Computed values

1. Ni₂Co₄Al₃ intermetallic in P3̄m1: GGA-PBEsol bulk elastic modulus 185 GPa
2. silver tin gallium fluoride (AgSnGaF₆) in P3: r2SCAN meta-GGA calculated smallest direct gap 4.201 eV
3. KLaSn2O6 in I-42m, +2% biaxial strain in the (001) plane, other dimensions held: HSE06@PBE calculated smallest direct gap 2.851 eV
4. ordered CdSn₀.₅Ge₀.₅Sb₂ in Ama2: r2SCAN meta-GGA ΔE_f 0.0 eV per atom
5. YCuP₂Se₆ in P3̄1c: r²SCAN+D3(BJ) ΔE_f -0.6 eV per atom
6. GeSb₂Se₄, 2D slab: r2SCAN meta-GGA (remark: doubtful) IP 4.9 eV
7. Au₂CdGeS₄ in Pmn2₁, using the Ag₂CdGeS₄ cell parameters: HSE06 hybrid DFT calculated energy gap 2.0 eV
8. strontium gold copper phosphide (Sr₂AuCuP₂) in P6̄m2, using the Sr₂NiCuP₂ cell parameters: GGA-PBEsol electronic DOS in a window of about ±0.2 eV centered on the Fermi energy 0.300 states/eV per atom
9. IrCo2AgAl4 in C2: r2SCAN meta-GGA electronic DOS in a window of about ±0.4 eV centered on the Fermi energy 0.450 states/eV per atom
10. Zn2GaBiO6 in R3: MACE-MPA-0 (machine-learned potential) frequency of the lowest Γ-point optical mode (negative values denote imaginary frequencies) 103.4 cm⁻¹
11. Zr3Nb3Ir2 in Pmm2: AM05 (remark: doubtful: it includes the strain energy of another functional's geometry) ΔE_f -0.4 eV per atom
12. SrSiTaVO8 in P3: mBEEF effective mass of electrons 4.56 m0
13. SrIn intermetallic in Pm3̄m: HSE06 hybrid DFT bulk elastic modulus 29 GPa
14. La₂MnZnAs₂S₂ in P4̄m2, under biaxial strain of +1% in the (100) plane: HSEsol net spin moment 0.0 μB/atom
15. titanium tungsten selenide (TiWSe₄) in P2/m, using the HfWSe₄ cell parameters: r²SCAN+rVV10 electronic DOS in a window of about ±0.2 eV centered on the Fermi energy 0.622 states/eV per atom, G_H 25.09 GPa, Young's modulus (Voigt–Reuss–Hill average) 58.83 GPa, Poisson's ratio (Hill) 0.172
16. FeCu₄CoAl₆ intermetallic in Amm2: HSE06 hybrid DFT electronic DOS in a window of about ±0.4 eV centered on the Fermi energy 0.273 states/eV per atom
17. YOF in P6₃/mmc: HSE06 hybrid DFT calculated smallest direct gap 5.683 eV; vs experiment: YOF (R-3m): band gap 7.2 eV (powder)
18. Pt2Pd3Si4 in P3m1, at 5 GPa: r2SCAN meta-GGA calculated energy gap 0.0 eV
19. La4Ti3O12 in R-3, -3% biaxial strain in the (11-20) plane, other dimensions held: GGA-PBEsol (remark: doubtful: two programs disagree under PBEsol) strain energy E_s 28.83 meV/atom
20. YV2Ru3 in P4/mmm: MACE-MPA-0 (machine-learned potential) (remark: without LO-TO splitting) highest phonon wavenumber at q = 0 (without LO–TO splitting) 235 cm⁻¹
21. barium niobium iridium oxide (Ba₂NbIrO₆) in Fm3̄m: SevenNet-l3i5 (machine-learned potential) bulk elastic modulus 159 GPa
22. ruthenium cobalt lead oxide (RuCoPbO₆) in P312: r2SCAN meta-GGA net spin moment 0.1 μB/atom
23. chromium sulfide (CrS) in P6₃/mmc, +2.4% biaxial strain parallel to (0001), zero out-of-plane strain: PBEsol+DMFT largest paramagnetic-state d-shell local moment at long times 3.217 μ_B, largest unscreened (instantaneous) d-shell local moment 3.492 μ_B
24. Nb₂W₄Mo₃ intermetallic in P3̄m1: SevenNet-0 (machine-learned potential) bulk elastic modulus 266 GPa
25. NbGe7C8 in P3m1: HSE06 hybrid DFT calculated energy gap 0.0 eV
26. BaOsF6 in R-3m, at 5 GPa: HSE06 hybrid DFT net spin moment 0.2 μB/atom
27. Ca₅Au₄Pb intermetallic in P4/mmm: SevenNet-0 (machine-learned potential) (remark: without LO-TO splitting) highest phonon wavenumber at q = 0 (without LO–TO splitting) 165 cm⁻¹
28. barium tungsten oxide (Ba₃WO₆) in Fm3̄m: PET-MAD-S 1.6 (machine-learned potential) mean atomic volume 17 Å³/atom
29. VCd₃ intermetallic in Pm3̄m, uniaxial [110] strain of -1.5%, laterally clamped: BEEF-vdW (remark: not the ground state) electronic DOS in a window of about ±0.2 eV centered on the Fermi energy 0.810 states/eV per atom, average electron speed at the Fermi level 4.039 10⁵ m/s, spin polarization around the Fermi energy 27.86 %, highest spin moment of any atom 2.631 μ_B, strain energy E_s 1.480 meV/atom, uniaxial stress σ (positive in tension) -1.545 GPa
30. Ta3WSe6 in R3: GGA-PBEsol mean atomic volume 20 Å³/atom
31. BeZnSe2 in Cm, +1.6% uniaxial strain along [010], other dimensions held: HSE06 hybrid DFT calculated energy gap 3.4 eV
32. zinc phosphide (ZnP₂) in R3m: r2SCAN meta-GGA a-axis lattice constant 3.326 Å, c-axis length 14.91 Å, mass per unit volume 4.440 g/cm^3, average nearest-neighbor distance 2.427 Å, shortest Zn nearest-neighbour distance 2.601 Å, longest Zn bond length in the first coordination shell 2.686 Å; vs experiment: ZnP2 (phase not stated): density 3.51 g/cm³